At the rMS-RPBEl level, Nb$_3$Ir (space group Pm$\bar{3}$n, #223) (under biaxial strain of +1.2% in the (111) plane) shows a V/N of 17.1 A^3/atom. As measured, unstrained Nb3Ir (Pm-3n) has a volume of 16.92 Å³/atom (diffraction).
At the HSE06 level, Ag2CuF4 (space group Cmce) (+0.5% biaxial strain in the (001) plane) (remark: doubtful: the step to a band edge, which was taken from another method's bands, may not hold here) shows a computed VBM–CBM gap of 2.61 eV.
At the PBEsol level, Ag$_2$CdBr$_2$I$_2$ (space group P1, #1) shows a static dielectric constant of 7.1.
According to HSE06, Sc$_2$TlInSe$_4$ (space group P2/m, #10) has a computed minimum vertical band gap of 1.011 eV and a hole conductivity effective mass (directional harmonic mean) of 0.214 m_e.
At the PBEsol+DMFT level, MoPt$_3$ (space group Pm$\bar{3}$m, #221) (biaxially strained by +1.5% in the (001) plane, cell otherwise fixed) shows a highest long-lived on-site d-electron moment in the paramagnetic (PM) phase of 0.849 Bohr magnetons, a maximum equal-time d-shell moment of 2.004 Bohr magnetons and a quasiparticle mass enhancement 1/Z of 1.415.
According to MS-B86bl, Mo$_4$W$_5$ (space group P$\bar{3}$m1, #164) (constrained to the Ta$_4$W$_5$ lattice) has a D(E) averaged from about 0.2 eV below to about 0.2 eV above E$_F$ of 0.533 states/eV per atom.
At the PBEsol level, Sc$_3$Cu$_4$ (space group I4/mmm, #139) (under biaxial strain of +1.6% in the (001) plane) shows a V/N of 16.1 A^3/atom.
According to AM05, CsLaIn2Cl6 (space group R3) has a V/N of 38.4 A^3/atom.
According to HSE06, W$_2$N$_3$Br$_3$ (space group Pm, #6) has a D(E) averaged from about 0.2 eV below to about 0.2 eV above E$_F$ of 0.245 states/eV per atom.
At the BEEF-vdW level, C$_{22}$H$_{10}$Cl$_4$N$_2$ (space group P$\bar{1}$, #2) (at 3 GPa) shows a computed minimum vertical band gap of 1.345 eV.
According to PBEsol, YSe (space group Fm$\bar{3}$m, #225) (constrained to the YS lattice) has a bulk modulus B of 146 GPa. As measured, YSe (Fm-3m) has a bulk modulus of 82 GPa (powder, high-pressure energy-dispersive XRD).
According to mTASK, chalcopyrite-type CuPN$_2$ ([001] axis strained uniaxially by -2.4%) has a computed minimum vertical band gap of 2.659 eV.
At the PET-OMat-S (machine-learned potential) level, anti-CdCl2-type Cs$_2$O (space group R$\bar{3}$m, #166) (under biaxial strain of +1.5% in the (0001) plane) shows a V/N of 37.5 A^3/atom. As measured, unstrained Cs2O (R-3m) has a volume of 33.10 Å³/atom (diffraction).
At the HSE12s level, Mg$_3$Mn$_3$Se$_2$Te$_4$ (space group P3m1, #156) shows a magnetic moment of 1.25 Bohr magnetons per atom.
According to HSE06, PbSn2Be2Te5 (space group I4mm) has a computed minimum vertical band gap of 0.545 eV.
At the HSE06 level, Zn2InBi2 (space group I4/mmm) shows a D(E) averaged from about 0.2 eV below to about 0.2 eV above E$_F$ of 0.281 states/eV per atom.